1. tetragonal zirconium aluminum germanide Zr6AlGe (P4/mbm): DFT-r2SCAN volume 21.3 Å³/atom
2. MgNb2O6 (P212121), no spin: DFT-r2SCAN volume 11.1 Å³/atom [experiment: MgNb2O6 (Pbcn): volume 11.31 Å³/atom (diffraction)]
3. hexagonal yttrium vanadium sulfide YV4S8 (P6_3/mmc): DFT-r2SCAN volume 18.9 Å³/atom
4. hexagonal potassium dysprosium fluoride K3DyF6 (P-62m): DFT-r2SCAN volume 24.5 Å³/atom